Simulation summary

Q: What does r²SCAN+D3(BJ) give for a two-dimensional (2D) nanosheet of monoclinic ZrPtS2Se2 [Pm, #6] (number of layers: 2)?
A: The theoretical band gap is 0.63 eV.

Q: What does HSE06 give for a two-dimensional (2D) nanosheet of rhombohedral PbZnSeTe [R3m, #160] (number of layers: 4)?
A: The theoretical band gap is 0.83 eV.

Q: What does HSE06@PBE give for a two-dimensional (2D) nanosheet of beta-gallium monosulfide (number of layers: 2)?
A: The theoretical band gap is 2.83 eV.
Measurements on GaS (2H hexagonal, P63/mmc) find a band gap of 2.7 eV (few layers, 5 layers, spectroscopic imaging ellipsometry).

Task: estimate the rev-vdW-DF2 result for ε-molybdic oxide.
Answer: theoretical band gap 1.76 eV
As measured, MoO3 (Pnma) has a band gap of 2.9 eV (crystalline).

Q: What does HSE06@PBE give for the (110) surface of NbNO [I41md] (5.6 Å film)?
A: The theoretical band gap is 3.35 eV.
In experiments on NbNO (P21/c), the band gap is 2.1 eV (film).

Task: estimate the r2SCAN result for a two-dimensional (2D) nanosheet of hexagonal InTe (indium(II) telluride) [P63/mmc, #194] (1-layer-thick film).
Answer: theoretical band gap 1.95 eV
Experiment gives InTe (P63/mmc) a band gap of 1.8 eV (film, 2 layers, scanning tunnelling spectroscopy).

Task: estimate the PBE+U result for orthorhombic TiSiO4 (titanium orthosilicate) [Cmmm, #65].
Answer: theoretical band gap 1.52 eV

Q: What does PBE give for the thortveitite-type cadmium pyrovanadate (110) surface (slab thickness = 16.6 Å)?
A: The theoretical band gap is 2.55 eV.

Task: estimate the HSE06@PBE result for a (010)-oriented surface of orthorhombic HfZrO4 (hafnium zirconate) [Pmmn, #59] (slab thickness = 7.2 Å).
Answer: theoretical band gap 5.47 eV

Q: What does HSE06@PBE give for a (0001)-oriented surface of low quartz (silicon dioxide) (slab thickness = 5.5 Å)?
A: The theoretical band gap is 5.50 eV.
Measurements on bulk SiO2 (quartz, P3121) find a band gap of 9.0 eV (approximate).

Q: What does r2SCAN give for the (001) surface of CsGaS2-mC16 [C2/c] (11.0 Å film)?
A: The theoretical band gap is 3.23 eV.

Task: estimate the r²SCAN0 result for the w-indium(III) nitride (11-20) surface (slab thickness = 7.2 Å).
Answer: theoretical band gap 2.07 eV
In the lab, bulk InN (wurtzite, P63mc) shows a band gap of 0.7 eV (298 K, approximate).

Task: estimate the HSE06@PBE result for the wurtzite gallium(III) phosphide (10-10) surface (slab thickness = 10.1 Å).
Answer: theoretical band gap 2.17 eV
Experiment gives GaP (P63mc) a band gap of 2.19 eV (nanostructure, film, 10 K, photoluminescence excitation).

Task: estimate the PBEsol result for a two-dimensional (2D) nanosheet of 1T-hafnium disulphide (number of layers: 3).
Answer: theoretical band gap 1.07 eV
In the lab, bulk HfS2 (P-3m1) shows a band gap of 1.9 eV.

Q: What does r2SCAN give for orthorhombic perovskite sodium metaantimonate?
A: The theoretical band gap is 2.06 eV.
Experimentally, NaSbO3 (ilmenite, R-3) has a band gap of 3.6 eV.

Q: What does HSE06@PBE give for the tetragonal GaAlN2 (110) surface [P4/mmm, #123] (slab thickness = 4.1 Å)?
A: The theoretical band gap is 2.12 eV.

Task: estimate the PBE result for HfTaN2 [P-6].
Answer: theoretical band gap 0.00 eV

Q: What does HSE06@PBE give for monoclinic InGaAl2S6 [Cm, #8]?
A: The theoretical band gap is 2.48 eV.

Task: estimate the PBEsol result for the rhombohedral ScAlN2 (11-20) surface [R-3m, #166] (slab thickness = 6.0 Å).
Answer: theoretical band gap 1.20 eV

Task: estimate the PW91 result for cubic Gd3InN [Pm-3m, #221].
Answer: theoretical band gap 0.00 eV

Q: What does PBE give for the monoclinic Mg3Zn2O5 (100) surface [C2/m, #12] (slab thickness = 4.3 Å) (remark: doubtful: the gap is so narrow that the bands may be crossed or inverted)?
A: The theoretical band gap is 0.10 eV.

Task: estimate the HSE06@PBE result for rhombohedral Sr2Cl2BrI [R3m, #160].
Answer: theoretical band gap 5.19 eV

Task: estimate the r2SCAN result for the orthorhombic CoNiCu2 (110) surface [Pmmm, #47] (slab thickness = 4.1 Å).
Answer: theoretical band gap 0.00 eV

Task: estimate the WC result for the (001) surface of rock-salt VC [Fm-3m] (16.5 Å film).
Answer: theoretical band gap 0.00 eV
Measurements on bulk VC (NaCl type, Fm-3m) find a band gap of 0 eV (a metal, no gap).